Crystal; Symmetry; Method; Volume [Å³/atom]; expt.
La3Mn4Sn4; Immm; DFT (r2SCAN); 24.8; -
CsBa3SiCl3; Pm-3m; DFT (r2SCAN); 37.0; -
CoMoP; Pnma; DFT-PBE; 12.2; -
thallium oxychloride; R-3m; optB86b-vdW; 19.2; -
TlMn7O12; Im-3; DFT (r2SCAN); 10.1; -
B6NbScTi; P-6m2; DFT (r2SCAN); 9.2; -
Hg2Mg; Pnma; DFT (r2SCAN); 21.9; Hg2Mg (I4/mmm): volume 21.60 Å³/atom (diffraction)
AgBr2; C2/c; HSEsol; 27.7; -
double perovskite Cl6Cs2LiLu; -; r²SCAN+rVV10; 27.4; -
Ca2Mn3O8; C2/m; r²SCAN+U; 11.5; volume 11.53 Å³/atom (diffraction)
NaPrO2; I41/amd; DFT (r2SCAN); 15.8; -
(C4H6ON3)(HSO4); Cc; r²SCAN+D4; 9.4; volume 9.59 Å³/atom (120 K, diffraction)